When MoBeP (Pnma) is calculated with r2SCAN, the volume is 11.8 Å³/atom.
We ran HSE06 on RbInH$_{2}$ (C2/m) and found that its calculated least direct gap is 2.22 eV.
When Ti$_{3}$O$_{4}$ (I4/mmm) is calculated with PBE, the density is 4.88 g/cm³, the energy above competing phases is 28 meV/atom, the cohesive energy is 6.81 eV/atom and the states at Fermi level is 0.33 per eV per atom.
When LiMn4O8 (Pm) is calculated with r²SCAN+U, the density is 4.55 g/cm³.
When Sr$_{2}$TaMoO$_{6}$ (P2$_{1}$/m) is calculated with r2SCAN, the volume is 13.0 Å³/atom.
We ran r2SCAN on ScFe$_{12}$ (I4/mmm) and found that its density is 7.15 g/cm³, its energy above competing phases is 60 meV/atom, its cohesive energy is 4.60 eV/atom and its states at Fermi level is 0.48 per eV per atom.
When Mg$_{3}$Ir$_{5}$B$_{2}$ (P4/mbm) is calculated with PBE, the net moment is 0.00 μB/atom.
We ran r2SCAN on Tl$_{5}$Te$_{2}$I (I4/mcm) and found that its density is 8.10 g/cm³, its energy above competing phases is -27 meV/atom and its cohesive energy is 2.51 eV/atom.
When LaNiO2 (P4/mmm) is calculated with r²SCAN+U+rVV10, the largest atomic moment is 1.07 μB, the magnetisation is 0.00 T, the size of the spin polarisation at Fermi level is 0.0 % and the lead of parallel spins over the best other order is -50 meV per magnetic atom.
When BaEuSn$_{2}$O$_{6}$ (Cmmm) is calculated with r2SCAN, the energy of formation is -2.44 eV/atom.
We ran r2SCAN on BaBe$_{2}$Ge$_{2}$O$_{7}$ (Pmn2$_{1}$) and found that its net moment is 0.00 μB/atom.
We ran a learned potential, on a structure that the potential relaxed and DFT didn't on diboron trioxide (B$_{2}$O$_{3}$) (Cc) and found that its volume by a learned potential, on a structure that it relaxed and DFT didn't is 11.22 Å³ per atom, its formation energy by a learned potential, on a structure that it relaxed and DFT didn't is -2.644 eV per atom and its energy above rivals by a learned potential, on a structure that it relaxed and DFT didn't is 42 meV per atom. Experimentally, B2O3 (P3121) has a volume of 9.05 Å³/atom (diffraction). Experimentally, B2O3 (phase not stated) has a formation enthalpy of -1273 kJ/mol (298 K).
We ran r2SCAN on NaEuAu$_{3}$P$_{2}$ (R-3m) and found that its density is 8.01 g/cm³, its cohesive energy is 3.48 eV/atom and its states at Fermi level is 0.16 per eV per atom.
We ran r²SCAN+U on FeO(OH)$_{2}$ (P1) and found that its net moment is 0.00 μB/atom.
We ran r²SCAN+rVV10 on Ba$_{3}$P$_{14}$ (Pm) and found that its volume is 26.6 Å³/atom. In experiments on Ba3P14 (P21/c), the volume is 24.94 Å³/atom (diffraction).
We ran r2SCAN on NiThSe$_{3}$ (Pnma) and found that its energy of formation is -1.35 eV/atom.